tetragonal SnO (+1.6% biaxial strain in (001), no Poisson relaxation) was studied in LDA, where its energy relative to the unstrained cell equals 5.132 meV/atom and its mean in-plane stress, positive in tension equals 3.038 GPa.
ordered Pb2Hf0.5Zr0.5SnO6 in Amm2, No. 38 was studied in PET-OMAD-S (machine-learned potential), where its volume equals 14.0 Å³/atom.
Within PBEsol+D3(BJ), a 2D form of Na2H6SnSe6 is found to have a mean electron effective mass of 0.60 m_e.
Hf3Nb3C2N4 in C2/m, No. 12 was studied in PET-OMat-S (machine-learned potential), where its volume equals 11.6 Å³/atom.
Within r2SCAN, the platinum silicide PtSi in P213, No. 198 (remark: doubtful: it includes the strain energy of another functional's geometry) is found to have a formation energy of -0.43 eV/atom. Experimentally, PtSi (Pnma) has a formation enthalpy of -120 kJ/mol (298.15 K).
CoCu intermetallic in Cmme, No. 67 was studied in PBE, where its density of states within about 0.2 eV of the Fermi level equals 0.848 states/eV per atom, its mean Fermi velocity equals 3.583 10⁵ m/s, its spin polarisation near the Fermi level equals -63.95 % and its largest spin moment on one atom equals 1.732 μB.
Within LAK, HfZr2TiN4 in P2/m (remark: doubtful: it includes the strain energy of another functional's geometry) is found to have a formation energy of -1.80 eV/atom.
Within LDA, NiS in P42/mmc (on the lattice of PtS) is found to have a theoretical band gap of 0.00 eV. As measured, unstrained NiS (hexagonal NiAs-type, low-temperature phase, P63/mmc) has a band gap of 0.15 eV (single crystal, optical reflectivity).